Calculated properties

Compound, Space group, System, Theory, Remark, Result, measured
La1 N2 O1 Ta1, "Pmc2_1, #26", -, HISS, -, "calculated direct gap Eg,dir 3.034 eV; hole eff. mass (directional harmonic avg.) 1.286 m₀", "La1 N2 O1 Ta1 (alloy, Imma): band gap 2.0 eV (optical measurement)"
YRu2BP, Cmcm, -, DFT-HSE06, -, calculated electronic band gap 0.00 eV, -
(100) Co1 Ni4 Si10 surface, "I4/m, #87", 8.5 Å thick film, vdW-DF-C09, -, work function φ 4.69 eV, -
Pt3 Ta1 Ti4, "Cmmm, #65", -, MACE-MPA-0 (machine-learned potential), doubtful: it relaxed to a cell whose proportions differ from the given one's by over 8%, volume 16.1 A^3/atom, -